At the rigid-ion Morse (force field) level, Ba2SrZr3O9 [P-3m1] shows a wavenumber of the lowest-lying optical phonon at the Brillouin zone centre (negative if imaginary) of 81.05 1/cm. According to r2SCAN+D3(BJ), W3ZrS4Te4 [P3m1] has a ρ_calc of 7.981 g/cm³, a mean nearest-neighbour distance of 2.562 angstrom, a lattice parameter a of 3.406 angstrom, a c-axis lattice parameter of 26.54 angstrom and a mean bond length between the Zr site and its 6 nearest neighbours of 2.716 angstrom. According to RPBE, CaPd₅ [P6/mmm] has a mean atomic volume of 19.0 Å³ per atom. As measured, it has a volume of 16.15 Å³/atom (diffraction). At the HSE06@PBE level, InGa₂N₃ [Cmc2₁] shows a computed Eg^dir of 2.152 eV. At the optB88-vdW level, Heusler TiCo₂Mn [Fm-3m] shows an elastic Debye temperature θD of 457.2 K. At the GGA-PBEsol level, cubic sodium magnesium trifluoride shows a B0 of 74 GPa. Measurements on NaMgF3 (orthorhombic perovskite, Pnma) find a bulk modulus of 75.7 GPa (298 K, adiabatic, isotropic average). At the PBE+SOC level, copper [Fm-3m] shows a density of states within about 0.2 eV of the Fermi energy of 0.303 states/eV per atom and an average Fermi velocity of 10.91 10⁵ m/s. According to HSE, HfSiO4 [P2] has a computed Eg^dir of 6.366 eV. According to PBE+D3, GaBNP [P-6m2] has an E_f of -0.10 eV/atom. According to SevenNet-0 (machine-learned potential), MgGd2Ge2 [P4/mbm] (+1% biaxial strain in the (100) plane) has a strain energy per atom of 1.327 meV per atom and an average in-plane normal stress (+ tensile, − compressive) of 0.908 GPa. According to SevenNet-l3i5 (machine-learned potential), Cu3Au-type Ag₃Au has a mean atomic volume of 18.0 Å³ per atom. At the GGA-PBEsol level, chromium orthovanadate [Pmn2₁] shows an E_f of -2.15 eV/atom. At the GGA-PBEsol level, HfNb₅Ti₄Si₆ [Amm2] shows a density of states within about 0.4 eV of the Fermi energy of 0.737 states/eV per atom. At the GGA-PBE level, ordered Zr₀.₂₅Ti₀.₇₅N [C2/m] ((010) plane strained biaxially by +2%) shows a computed bandgap energy of 0.00 eV. According to PET-OMat-S (machine-learned potential), alpha-cesium lead tribromide (at a pressure of 1 GPa) has a mean atomic volume of 41.3 Å³ per atom. Experimentally, CsPbBr3 (Pm-3m) at ambient pressure has a volume of 40.45 Å³/atom (diffraction). According to GGA-PBE, iron monoboride [Pnma] (-1.5% uniaxial strain parallel to [100]) has a net magnetic moment μ of 0.55 μ_B/atom. Experiment gives unstrained FeB (Pnma) a saturation moment per atom of 0.56 μB (extrapolated to 0 K). At the GGA-PBE level, NiRu [Pm-3m] shows a mean atomic volume of 12.4 Å³ per atom. At the PET-OMat-S (machine-learned potential) level, niobium mononitride [I4₁md] shows a B0 of 312 GPa. In the lab, NbN (hexagonal epsilon-NbN, P63/mmc) shows a bulk modulus of 373.3 GPa (ceramic, 300 K, ultrasonic interferometry). At the r²SCAN level, Ni₅Cu₃Al₄ [P3m1] (at a pressure of 20 GPa) shows a density of states within about 0.4 eV of the Fermi energy of 0.428 states/eV per atom. According to PET-OMat-S (machine-learned potential), RuWCN [P-6m2] has an E_f of 0.31 eV/atom. At the GGA-PBEsol level, TaWN₂ [P3m1] shows an E_f of -0.51 eV/atom. According to GGA-PBE, MgCdSiGeO6 [R3] (+0.75% biaxial strain in the (0001) plane) has an effective mass of electrons of 0.29 m₀. According to r²SCAN, Ta₃VO₁₀ [Pm] has a mean atomic volume of 13.4 Å³ per atom. According to vdW-DF-cx, ordered ZrSe₁.₂₅S₀.₇₅ [Cm] (constrained to the Mo₄Se₅S₃ lattice) has a density of states within about 0.4 eV of the Fermi energy of 0.482 states/eV per atom.